First-principles data

r2SCAN predicts that Zr8Ga3Co (space group P422, #89) has an average volume per atom of 19.9 Å^3/atom.
PBEsol gives CdZn2O3 (space group I-4m2, #119) an average volume per atom of 13.1 Å^3/atom.
PET-OMAD-S (machine-learned potential) predicts that Zr2NbCN2 (space group I4/mmm, #139) has an average volume per atom of 11.6 Å^3/atom.
MEAM (force field) predicts that Ti3Ni5 (space group Amm2, #38) has an average volume per atom of 12.8 Å^3/atom.
HSE06 predicts that GaIn3AlN5 (space group Imm2, #44) has an average volume per atom of 13.5 Å^3/atom.
PBEsol predicts that Mg2InRu3Co6C3 (space group C2/m, #12) has an average volume per atom of 11.5 Å^3/atom.
EAM (force field) predicts that Co3PtNi2 (space group C2/m, #12) has an average volume per atom of 11.5 Å^3/atom.
HSE06+D3 predicts that Bi2Se2Te (space group R3m, #160) has an average volume per atom of 30.7 Å^3/atom. As measured, Bi2Se2Te (R-3m) has a volume of 29.43 Å³/atom (diffraction).
MACE-MPA-0 (machine-learned potential) gives TaW2Mo5 (space group P42/mmc, #131) an average volume per atom of 16.1 Å^3/atom.
r2SCAN gives AuCu2In4 (space group C2/m, #12) an average volume per atom of 20.6 Å^3/atom.
optB88-vdW gives Ge2Te (space group P21/m, #11) an average volume per atom of 29.4 Å^3/atom.
rev-vdW-DF2 gives In4TeSe2S (space group P2/m, #10) an average volume per atom of 30.8 Å^3/atom.
PET-OMAD-S (machine-learned potential) gives RbAu2PSe4 (space group I222, #23) an average volume per atom of 27.8 Å^3/atom.
PBEsol predicts that CaAg2GeS2Se2 (space group C2, #5) has an average volume per atom of 22.4 Å^3/atom.
SevenNet-l3i5+D3(BJ) (machine-learned potential) predicts that Cs2NaLaBr5Cl (space group I4mm) has an average volume per atom of 37.5 Å^3/atom.
r2SCAN gives LaNiZn (space group P-62m, #189) an average volume per atom of 19.7 Å^3/atom.
PBEsol predicts that Mg4Pt2Ag (space group R-3m, #166) has an average volume per atom of 17.8 Å^3/atom.
r2SCAN gives SrLaAgSTe2 (space group Cmcm, #63) an average volume per atom of 29.9 Å^3/atom.
PBEsol+D3 predicts that LN-type zinc metastannate has an average volume per atom of 11.3 Å^3/atom.
PET-OMat-S (machine-learned potential) gives Nb2WRh3Al6 (space group Cmmm, #65) an average volume per atom of 15.0 Å^3/atom.
r2SCAN gives La2AsSe (space group I41/amd, #141) an average volume per atom of 29.1 Å^3/atom.
r²SCAN+D3(BJ) predicts that Zr8Cu (space group I4/mmm, #139) has an average volume per atom of 21.4 Å^3/atom.
SevenNet-l3i5 (machine-learned potential) predicts that Sc2ZrN3 (space group Immm) has an average volume per atom of 11.8 Å^3/atom.
PET-OMat-S+D3(BJ) (machine-learned potential) predicts that Hf4TiZn5 (space group P4/mmm, #123) has an average volume per atom of 16.8 Å^3/atom.